{"formula": "Al3PAs2", "sg": "Cm", "xc": "PBE", "remark": "doubtful", "mean electron effective mass [electron masses]": 0.32}
{"formula": "PtNiCu2", "sg": "C2/m", "case": "at 3 GPa", "xc": "PBE", "lowest optical phonon at the zone centre (negative if imaginary) [cm⁻¹]": 109.2}
{"formula": "Mg3SeTe2", "sg": "Imm2", "case": "+0.75% biaxial strain in the (010) plane", "xc": "r2SCAN", "volume [Å³ per atom]": 31}
{"formula": "CdZnCl4", "sg": "C2/m", "case": "+4.5% shear strain between [010] and [001]", "xc": "HSE06@PBE", "calculated smallest direct gap [eV]": 5.152}
{"formula": "RuPtCu2Al8", "sg": "C222", "case": "-1.5% biaxial strain in the (001) plane", "xc": "PBEsol", "volume [Å³ per atom]": 15}
{"formula": "Mg2CoZnO4", "sg": "P4mm", "xc": "MACE-MPA-0 (machine-learned potential)", "remark": "not the ground state", "volume [Å³ per atom]": 10}
{"formula": "Al5N2Sb2As", "sg": "C2", "xc": "PBEsol", "mean distance from the Al site to its first shell of neighbours [Å]": 1.955}
{"formula": "Ni6GaSi2", "sg": "P-62m", "xc": "PET-OMat-S (machine-learned potential)", "formation energy [eV per atom]": -0.4}
{"formula": "InBN2", "sg": "Cm", "case": "+2% uniaxial strain along [010]", "xc": "MACE-MPA-0 (machine-learned potential)", "volume [Å³ per atom]": 12}
{"formula": "wurtzite InN", "case": "-3% biaxial strain in the (10-10) plane", "xc": "GFN1-xTB (tight binding)", "remark": "without LO-TO splitting", "highest zone-center phonon frequency [cm⁻¹]": 445, "experiment": "InN (F-43m): highest zone-centre phonon 457 cm⁻¹ (film, Raman scattering)"}
{"formula": "Cs2S", "sg": "P63/mmc", "xc": "LDA", "calculated smallest direct gap [eV]": 2.319}
{"formula": "PbSnSeTe", "sg": "P4/mmm", "case": "-3% biaxial strain in the (001) plane", "xc": "vdW-DF2", "remark": "doubtful: so small a gap may close between the k-points", "calculated band gap [eV]": 0.1}
{"formula": "SnSiGe2O8", "sg": "P-1", "case": "+1% biaxial strain in the (001) plane, other dimensions held", "xc": "PBE", "mean electron effective mass [electron masses]": 0.22}
{"formula": "LiMg6InO8", "sg": "P4/mmm", "case": "+1.5% biaxial strain in the (110) plane", "xc": "LAK", "calculated band gap [eV]": 3.0}
{"formula": "Sr3NbHf2O9", "sg": "P4/mmm", "case": "on the lattice of Sr3NbTi2O9", "xc": "PBEsol", "remark": "doubtful", "density of states within about 0.4 eV of the Fermi level [states/eV per atom]": 0.134}
{"formula": "Mg2HfSnO6", "sg": "P4/mmm", "xc": "PBEsol", "mean electron effective mass [electron masses]": 0.25}
{"formula": "K3FeF6", "sg": "Fm-3m", "xc": "mBJ", "largest spin moment on one atom [μB]": 4.280}
{"formula": "La2ScAlO6", "sg": "P-6m2", "xc": "MACE-MPA-0 (machine-learned potential)", "volume [Å³ per atom]": 15}
{"formula": "RuO2", "sg": "P42/mnm", "case": "at 1.5 GPa", "xc": "PBE", "lattice constant a [Å]": 4.513, "lattice constant c [Å]": 3.118, "density [g/cm³]": 6.958, "mean distance to the nearest neighbour [Å]": 1.951, "shortest distance from O to its first shell of neighbours [Å]": 1.951, "longest distance from O to its first shell of neighbours [Å]": 1.992, "experiment": "RuO2 (tetragonal, P42/mnm) at ambient pressure: a = 4.51, c = 3.11 Å, density 7200 kg/m³, or 7.2 g/cm³"}
{"formula": "Pd3Nb2Se8", "sg": "Pbam", "xc": "PET-MAD-S 1.6 (machine-learned potential)", "volume [Å³ per atom]": 24}
{"formula": "InGaSTe", "sg": "Pmn21", "case": "-3% uniaxial strain along [100]", "xc": "revPBE+D3(BJ)", "remark": "doubtful", "calculated band gap [eV]": 0.8}
{"formula": "AgSbO2", "sg": "P4mm", "xc": "PBE+D3(BJ)", "calculated band gap [eV]": 0.5}
{"formula": "VB", "sg": "Fm-3m", "xc": "r2SCAN", "remark": "without LO-TO splitting", "highest zone-center phonon frequency [cm⁻¹]": 635}
{"formula": "Lu2Si2O7", "sg": "Fd-3m", "case": "+1% uniaxial strain along [110]", "xc": "r2SCAN", "volume [Å³ per atom]": 10, "experiment": "unstrained Lu2Si2O7 (C2/m): volume 12.51 Å³/atom (293 K, diffraction)"}
{"formula": "Lu4IrAuAg2", "sg": "R-3m", "case": "-3.6% uniaxial strain along [0001]", "xc": "MACE-MPA-0 (machine-learned potential)", "volume [Å³ per atom]": 21}
{"formula": "Co3PO7", "sg": "R3m", "xc": "PBE+U", "net magnetic moment [μB per atom]": 0.0}
{"formula": "ScTaFeCo", "sg": "P4mm", "xc": "PBE", "volume [Å³ per atom]": 15}
{"formula": "HfWSe5", "sg": "I4mm", "xc": "PET-OMat-S (machine-learned potential)", "volume [Å³ per atom]": 41}
{"formula": "zinc-blende AlAs", "xc": "PBE", "volume [Å³ per atom]": 24, "experiment": "volume 22.67 Å³/atom (diffraction)"}
{"formula": "Bi2Sb2Se3Te3", "sg": "Cm", "case": "at 3 GPa", "xc": "PBE+D3(BJ)", "remark": "doubtful: the gap is so narrow that the bands may be crossed or inverted", "calculated smallest direct gap [eV]": 0.087}
{"formula": "Cd6S5Se", "sg": "P-3m1", "xc": "MACE-MPA-0 (machine-learned potential)", "elastic constant C44 [GPa]": 30.67, "Poisson's ratio (Hill average)": 0.311, "longitudinal speed of sound in a polycrystal [km/s]": 4.264, "transverse speed of sound in a polycrystal [km/s]": 2.234, "elastic Debye temperature [K]": 268.3}
{"formula": "Ni2Cu9Ga2Sb", "sg": "Amm2", "xc": "PBE", "net magnetic moment [μB per atom]": 0.0}